According to SevenNet-0 (machine-learned potential), BaO6SrTi2 (space group Fm-3m) has a bulk modulus of 163 GPa. At the DFT (PBE) level, BFe2NbTi3 (space group Fd-3m) shows a length of lattice vector a of 11.60 angstrom. According to r²SCAN+D3(BJ), S6SnTaTi (space group P3m1) ((0001)-plane biaxial strain: +1%) has a strain perpendicular to the (0001) plane of -0.540 %. At the r2SCAN meta-GGA level, alpha-V2O5 (space group Pmmn) (-3.6% biaxial strain in the (001) plane, other dimensions held) shows an electron band mass of 3.61 m_e. At the DFT (PBE) level, AlMo3Nb3Pt (space group R3) ([0001] axis strained uniaxially by +1%) shows a near-Fermi-level density of states (DOS, window half-width ≈ 0.2 eV) of 1.256 states/eV per atom, a ΔE vs. the undeformed cell of 0.984 meV per atom and an applied uniaxial stress (σ > 0 for tension) of 1.858 GPa. According to SevenNet-l3i5 (machine-learned potential), LaRbS6Zr2 (space group P4/mmm) (remark: without LO-TO splitting) has a maximum zone-center phonon frequency (no LO-TO splitting) of 436 cm-1. According to HSE06@PBE, NaCl-type HLi (applied [110]–[001] shear of +5.4%) has a theoretical minimum vertical band gap of 3.961 eV. At the PET-OMAD-S (machine-learned potential) level, HfZr2N3 (space group P-3m1) (-2.4% uniaxial strain along [11-20]) shows a volume per atom of 11.5 Å3/atom. According to DFT (PBEsol), AgNb (space group Cmmm) has a near-Fermi-level density of states (DOS, window half-width ≈ 0.2 eV) of 0.752 states/eV per atom, a Fermi velocity averaged over the Fermi surface of 5.454 10⁵ m/s, an isotropic shear modulus μ (Hill approximation) of 45.73 GPa and a Hill-averaged Young's modulus of 125.0 GPa. At the DFT (PBE) level, IrMoSi (space group F-43m) shows a volumetric mass density of 10.46 g cm⁻³, an average distance from each atom to its closest neighbor of 2.536 angstrom, a length of lattice vector a of 5.856 angstrom and an average distance from the Ir site to its 8 nearest neighbors of 2.536 angstrom. At the DFT (PBE) level, Hg2PCl (space group R3m) (on the lattice of Hg2AsCl) shows an average distance from each atom to its closest neighbor of 2.613 angstrom and an average distance from the P site to its 4 nearest neighbors of 2.584 angstrom. At the DFT (PBE) level, a nanosheet of ordered Sb2S1.5Te1.5 (in-plane strain: +2%, biaxial) shows an electron band mass of 0.15 m_e. At the DFT-LDA level, ordered NbW0.5Mo1.5 (space group Cmm2) (-3% biaxial strain parallel to (001), zero out-of-plane strain) shows a near-Fermi-level density of states (DOS, window half-width ≈ 0.2 eV) of 0.504 states/eV per atom. At the DFT (PBEsol) level, TiWO4 (space group I-4m2) shows a near-Fermi-level density of states (DOS, window half-width ≈ 0.2 eV) of 0.309 states/eV per atom. At the PBE0@PBE level, a nanosheet of S8Sn3Zr (uniaxial strain ε_yy = +1.5%, y in-plane and ⊥ shortest lattice vector) shows a VBM depth below vacuum of 7.58 eV. According to PBEsol+D3(BJ), NaO (space group P63/mmc) (remark: doubtful: it includes the strain energy of another functional's geometry) has an E_form of -0.48 eV atom⁻¹. As measured, Na2O2 (P-62m) has a formation enthalpy of -510.9 kJ/mol (298 K). According to DFT (PBE), ordered Mg0.5Zn0.5O (space group P3m1) ((10-10)-plane biaxial strain: -1%) has a ΔE vs. the undeformed cell of 1.464 meV per atom and a mean in-plane normal stress in the tension-positive convention of -1.737 GPa. According to DFT-LDA, IrMn6N2Ni (space group P4/mmm) has a near-Fermi-level density of states (DOS, window half-width ≈ 0.2 eV) of 1.153 states/eV per atom. According to DFT (PBE), a nanosheet of HfSSe5Sn2 (-0.5% uniaxial strain along the shortest lattice vector) has a theoretical minimum vertical band gap of 0.780 eV. At the DFT (PBE) level, ZrTiO4 (space group Cmmm) shows a theoretical electronic band gap of 2.14 eV. Experimentally, ZrTiO4 (alloy, Pbcn) has a band gap of 3.65 eV (diffuse reflectance at room temperature). According to r2SCAN meta-GGA, CaO6SrZr2 (space group P4/mmm) (remark: doubtful) has an orientationally averaged effective hole mass (harmonic average) of 1.285 m_e. At the DFT (PBE) level, rock-salt ZnTe (space group Fm-3m) shows a volume per atom of 24.1 Å3/atom. As measured, ZnTe (F-43m) has a volume of 28.22 Å³/atom (diffraction). According to DFT (PBEsol), HfO6Pb2Ti (space group P4mm) ((001)-plane biaxial strain: -2%) has a strain perpendicular to the (001) plane of 3.561 %. According to PET-OMat-S (machine-learned potential), ordered Hf0.5Ti0.5B (space group Pmc21) ((001)-plane biaxial strain: -1.5%) has a volume per atom of 11.6 Å3/atom. At the PBE+U level, Fe2Li5Mn5O12 (space group C2) shows a length of lattice vector a of 5.298 angstrom, a unit cell dimension b of 8.892 angstrom, a length of lattice vector c of 9.980 angstrom and an angle between the a and c axes of the conventional cell of 98.30 °. According to r²SCAN+rVV10, Cd3Y (space group Fm-3m) has a theoretical electronic band gap of 0.00 eV. According to rigid-ion Morse (force field), GeO4Zr (space group P2/c) has a bulk modulus of 205 GPa. In experiments on GeO4Zr (I41/a), the bulk modulus is 238 GPa (high-pressure angle-dispersive powder X-ray diffraction). According to Stillinger-Weber (force field), a nanosheet of ordered W0.5Mo0.5Se2 (uniaxial strain ε_yy = +1.5%, y in-plane and ⊥ shortest lattice vector) has a lowest zone-centre optic mode frequency (negative when imaginary) of 120.7 cm-1. According to optB88-vdW, TaSe2 (space group C2/m) has a volume per atom of 22.9 Å3/atom. Experiment gives TaSe2 (P63/mmc) a volume of 21.67 Å³/atom (diffraction). At the revPBE+D3(BJ) level, matlockite-type BrCaH ((001)-plane biaxial strain: +1%) (remark: doubtful: it relaxed to a cell whose proportions differ from the given one's by over 8%) shows a ΔE vs. the undeformed cell of 0.635 meV per atom and a mean in-plane normal stress in the tension-positive convention of 0.561 GPa. According to MS2, Ag3Li (space group P63/mmc) ((0001)-plane biaxial strain: +3%) (remark: doubtful: it includes the strain energy of another functional's geometry) has a ΔE vs. the undeformed cell of 8.617 meV per atom. At the r²SCAN+rVV10 level, CoCuLa2Sb4 (space group P-4m2) ((001)-plane biaxial strain: +1.5%) shows a near-Fermi-level density of states (DOS, window half-width ≈ 0.2 eV) of 0.421 states/eV per atom and a spin polarization ratio near the Fermi energy of -21.90 %.